First-principles data

GaAlN₂ (R3̄m, rhombohedral) / PBEsol (remark: without LO-TO splitting) / maximum zone-center phonon frequency (no LO-TO splitting): 684 cm-1
CaAgGaSb2 (P3m1) / SevenNet-0 (machine-learned potential) (remark: without LO-TO splitting) / maximum zone-center phonon frequency (no LO-TO splitting): 149 cm-1
MgO / r2SCAN+D3(BJ) / VRH Poisson's ratio: 0.179 / longitudinal acoustic velocity (polycrystalline average): 10.01 km/s / transverse elastic wave velocity in the polycrystal: 6.258 km/s / Debye characteristic temperature from elastic data: 983.4 K; vs lab value: Poisson's ratio 0.18 (298 K), longitudinal speed of sound 9.7 km/s (rock salt, polycrystal), transverse speed of sound 6.01 km/s (periclase), Debye temperature 946 K (limit as T approaches 0 K)
VBr₃, atomically thin sheet, in-plane strain: +1%, biaxial / PBEsol / max. atomic spin moment ms: 1.841 μB
V₉Au₂Al (Pmmm, orthorhombic) / PBE / net magnetization: 0.15 μB/atom
V₃Cu₃Sn₂ (P6̄m2, hexagonal) / PW91 (remark: doubtful: it includes the strain energy of another functional's geometry) / formation energy per atom: 0.07 eV atom⁻¹
zinc-blende GaBi, uniaxially strained by +1.6% along [001] / PBEsol+D3(BJ) / E(ε) − E(0): 0.895 meV per atom / axial stress under uniaxial loading (tensile positive): 0.632 GPa
GeSSe (P2/m, monoclinic) / r2SCAN+rVV10 / calculated direct band gap: 0.409 eV
SbGa2AlN4 (P3m1) / PBE (remark: doubtful: it includes the strain energy of another functional's geometry) / formation energy per atom: -0.24 eV atom⁻¹
FeCo₃ (P4/mmm, tetragonal) / MACE-MPA-0 (machine-learned potential) (remark: doubtful: it relaxed to a cell whose proportions differ from the given one's by over 8%) / energy difference ΔE with respect to the Cmmm phase: 2.85 meV per atom
Li₂CaGeO₄ (I4̄2m, tetragonal), -1.5% (001) biaxial strain, out-of-plane dimension fixed / PBEsol / direction-averaged hole mass mh (harmonic mean): 2.529 m0 / E(ε) − E(0): 4.856 meV per atom / direction-averaged in-plane stress σip (positive for tension): -4.399 GPa
14H-SiC (P3m1, trigonal), (101̄0) plane strained biaxially by -1.5% / GFN1-xTB (tight binding) / volume: 11.0 Å³ per atom; vs lab value: unstrained SiC (P3m1): volume 10.35 Å³/atom (diffraction)
TaNbC₂ (C2/m, monoclinic) / PBE / formation energy per atom: -0.64 eV atom⁻¹
AgAu₃O₂ (R3̄m, rhombohedral) / r2SCAN+rVV10 / lowest q = 0 optical phonon frequency ν_opt (minus sign if imaginary): 52.32 cm-1
CuAu-ordered Ga2PAs (P-4m2) / r2SCAN / volume: 21.5 Å³ per atom
In₄As₃Sb (P3m1, trigonal) / PET-OMat-S (machine-learned potential) / compression modulus: 43 GPa
GeSi3 (Pmn21), -0.75% biaxial strain in the (001) plane / GFN1-xTB (tight binding) / direction-averaged hole mass mh (harmonic mean): 0.258 m0 / E(ε) − E(0): 1.008 meV per atom / direction-averaged in-plane stress σip (positive for tension): -0.964 GPa
SnGe2Si2 (R3m), -1.2% biaxial strain in the (0001) plane / PET-OMAD-S (machine-learned potential) / E(ε) − E(0): 2.540 meV per atom / direction-averaged in-plane stress σip (positive for tension): -1.409 GPa
Al₂PAs (R3m, rhombohedral) / MACE-MPA-0+D3(BJ) (machine-learned potential) / GH: 38.15 GPa / VRH Young's modulus: 101.1 GPa / elastic stiffness constant C11: 156.3 GPa / elastic stiffness constant C12: 69.63 GPa / elastic stiffness constant C13: 61.27 GPa / elastic stiffness constant C33: 168.3 GPa
MnFe₂Pt₉ (P4/mmm, tetragonal) / LDA / density of states within about 0.4 eV of the Fermi energy: 0.953 states/eV per atom / spin polarization near EF: -21.03 % / max. atomic spin moment ms: 3.700 μB
Ga2SeS (P-6m2), -3.6% biaxial strain in the (0001) plane / GW (G₀W₀@PBE) / calculated energy gap: 2.50 eV
CdSnSi₂O₆ (C2/c, monoclinic), (001) plane strained biaxially by -1.2% / TPSS / calculated direct band gap: 3.300 eV
KYSn₂O₆ (Amm2, orthorhombic), at a pressure of 2.5 GPa / HSE06@PBE / calculated direct band gap: 4.199 eV
HfTiO₄ (Pmn2₁, orthorhombic) / r2SCAN / calculated direct band gap: 2.461 eV